Computed values

Na5TiNb3O12 [P3] by HSE06 -> calculated band gap 4.00 eV
HgSiSe3 [No. 4] by r²SCAN+rVV10 -> calculated band gap 1.58 eV
K2TlCl3 [P4/mmm] by DD-r²SCANH with spin-orbit coupling -> calculated band gap 5.40 eV
Zn4SeS3 [No. 215] by HSE06 -> calculated band gap 3.03 eV
MgCaF4 [No. 36] by HSE06 -> calculated band gap 9.07 eV
Be4ZnS5 [No. 82] by HSE06 -> calculated band gap 4.18 eV
HgSbF3 [No. 160] by HSE06 -> calculated band gap 3.40 eV
rock-salt NaBr by DD-RSH-CAM with spin-orbit coupling -> calculated band gap 7.25 eV; vs experiment: band gap 7.5 eV (NaCl structure, approximate value)
SrLi2SiTe4 [No. 121] by HSE06 -> calculated band gap 1.26 eV
Sc3BN [No. 44] by r2SCAN -> calculated band gap 0.00 eV
NbAlO4 [No. 60] by HSE06 -> calculated band gap 4.27 eV
MgB2C2 [No. 164] by HSE06 -> calculated band gap 2.90 eV
GaZn2NaO4 [No. 31] by HSE06 -> calculated band gap 3.48 eV
InGe2Se2Br3 [R3m] by HSE06 -> calculated band gap 1.88 eV
In3Ni2 [No. 164] by r2SCAN -> calculated band gap 0.00 eV
PdICl [No. 14] by HSE06 -> calculated band gap 1.78 eV
PdKRbP2 [No. 63] by HSE06 -> calculated band gap 1.72 eV
Pb2TeO5 [C2/c] by HSE06 -> calculated band gap 3.46 eV
BC2N [No. 38] by HSE06 -> calculated band gap 1.55 eV; vs experiment: BC2N (phase not stated): band gap 2.0 eV
SrCaTe2O6 [No. 14] by r2SCAN -> calculated band gap 3.89 eV
RbIO3 [No. 9], start: r²SCAN by GW (G0W0@r²SCAN) -> calculated band gap 5.88 eV; vs experiment: RbIO3 (R3m): optical gap 4.0 eV (at an unstated temperature)
AlCuLi [No. 74] by r2SCAN -> calculated band gap 0.00 eV
PaAcBa2O6 [No. 148] by HSE06 -> calculated band gap 5.16 eV
Pb3Sc4Y3C2 [No. 139] by r2SCAN -> calculated band gap 0.00 eV